First-principles data

When monoclinic SrAl2O4 [P21] is calculated with vdW-DF3-opt2, the enthalpy of formation is -3.3 eV per atom. Experiment gives SrAl2O4 (P21) a formation enthalpy of -3.463 eV/atom (α, 298 K). We ran BEEF-vdW, with its ensemble's spread on cubic SrF2 [Fm-3m] and found that its enthalpy of formation is -4.1 eV per atom. Measurements on it find a formation enthalpy of -288.89 kcal/mol, or -4.1758 eV/atom. We ran PET-OMATPES (a learned potential that was trained on r2SCAN), at its own relaxed structure and not DFT's on MnWO4 [P2/c] and found that its cell volume per atom is 11 Å³ per atom. In the lab, it shows a volume of 11.58 Å³/atom (diffraction). When hexagonal BiTeCl [P63mc] is calculated with vdW-DF-cx, the enthalpy of formation is -0.6 eV per atom. In experiments on it, the formation enthalpy is -165 kJ/mol (give or take 0.023, at 298 K, from vapour pressures). We ran DFT-r2SCAN on monoclinic B4C [Cm] and found that its B0 is 245 GPa. When B4C (R-3m) is measured, the bulk modulus is 247 GPa. When Na2SrGeS4 [R3c] is calculated with DFT-HSE06, the unit-cell edge length a is 23.763 Å and the unit-cell parameter c is 6.964 Å. In experiments on it, a = 23.543, c = 6.946 Å (296 K, diffraction). We ran an optimally tuned hybrid with spin-orbit coupling on orthorhombic Ca2Ge [Pnma] (at the r2SCAN geometry) and found that its computed direct band gap is 0.71 eV. We ran DFT-PBE on Lu5Ge3 [P63/mcm] and found that its cell volume per atom is 23 Å³ per atom. We ran optB86b-vdW on rock-salt NaBr and found that its B0 is 22 GPa. Measurements on NaBr (Fm-3m) find a bulk modulus of 19 GPa (cubic, 293 K, polycrystalline average calculated from single-crystal elastic data). We ran DFT-PBEsol on cubic GdRh [Pm-3m] and found that its enthalpy of formation is -0.7 eV per atom. Experiment gives it a formation enthalpy of -140 kJ/mol (give or take 0.022, by direct synthesis calorimetry). When orthorhombic Ni2Si is calculated with r2SCAN+D3, the enthalpy of formation is -0.6 eV per atom. When it is measured, the formation enthalpy is -0.455 eV/atom (anti-PbCl2 type, low-temperature form, 298 K). When permingeatite (Cu3SbSe4) is calculated with revPBE, the modulus of elasticity in shear (isotropic) is 19.8 GPa, the polycrystalline elastic modulus E is 52.8 GPa, the isotropic Poisson ratio ν is 0.333, the elastic constant C11 is 70.5 GPa, the elastic constant C12 is 44.0 GPa and the elastic constant C13 is 43.8 GPa. Experiment gives Cu3SbSe4 (I-42m) a shear modulus of 19 GPa (298 K), a Young's modulus of 53 GPa (298 K) and a Poisson's ratio of 0.3 (polycrystal, 96.6% dense, 295 K, from measured sound velocities). When B20 FeGe is calculated with r2SCAN+D4, the unit-cell edge length a is 4.663 Å. Experimentally, it has a = 4.7 Å (cubic B20). When cubic UO2 [Fm-3m] is calculated with BEEF-vdW, the elastic constant C33 is 344 GPa, the elastic constant C44 is 57.8 GPa and the elastic constant C66 is 57.8 GPa. As measured, UO2 (Fm-3m) has a C44 of 62 GPa (fluorite, single crystal, 298 K). We ran r2SCAN0 on orthorhombic CaSiN2 and found that its unit-cell edge length a is 5.101 Å, its unit-cell parameter b is 10.155 Å and its unit-cell parameter c is 14.725 Å. Measurements on it find a = 5.123, b = 10.207, c = 14.823 Å (150 K, X-ray diffraction, on the paper's own axes). When NaMgF3 [Pnma] is calculated with MS2, the elastic constant C33 is 129 GPa, the elastic constant C44 is 42.1 GPa and the elastic constant C66 is 46.7 GPa. We ran mTASK on orthorhombic ErBiW2O9 [Pnma] (at the r2SCAN geometry) (remark: 4f levels left out) and found that its computed bandgap is 3.9 eV. When D022 TaAl3 is calculated with MACE-MPA-0 (a learned potential that was trained on PBE), at its own relaxed structure and not DFT's, the cell volume per atom is 15 Å³ per atom. Experimentally, TaAl3 (I4/mmm) has a volume of 15.75 Å³/atom (293 K, diffraction). We ran B3LYP on orthorhombic CuFe2S3 and found that its B0 is 59 GPa. Measurements on it find a bulk modulus of 55.3 GPa (orthorhombic cubanite, single crystal, 300 K, single-crystal X-ray compression). When hexagonal La2O2S [P-3m1] (at the r2SCAN geometry) is calculated with CAM-B3LYP, the computed direct band gap is 7.31 eV. When tetragonal BaMn2As2 [I4/mmm] is calculated with PBE+U (remark: in its own antiferromagnetic order), the total magnetic moment per atom is 0.0 μB/atom. We ran DFT-r2SCAN on cubic Laves phase NdIr2 and found that its enthalpy of formation is -0.8 eV per atom. In experiments on it, the formation enthalpy is -202.8 kJ/mol, or -0.7006 eV/atom (powder, direct synthesis calorimetry). When chalcopyrite ZnGeAs2 is calculated with DFT-r2SCAN, the unit-cell edge length a is 5.675 Å and the unit-cell parameter c is 11.204 Å. As measured, it has a = 5.672, c = 11.153 Å (chalcopyrite, 298 K). We ran MACE-MPA-0 (a learned potential that was trained on PBE), at its own relaxed structure and not DFT's on L10 FePt [P4/mmm] and found that its enthalpy of formation is -0.2 eV per atom. Experimentally, it has a formation enthalpy of -45.9 kJ/mol, or -0.238 eV per atom (give or take 0.02).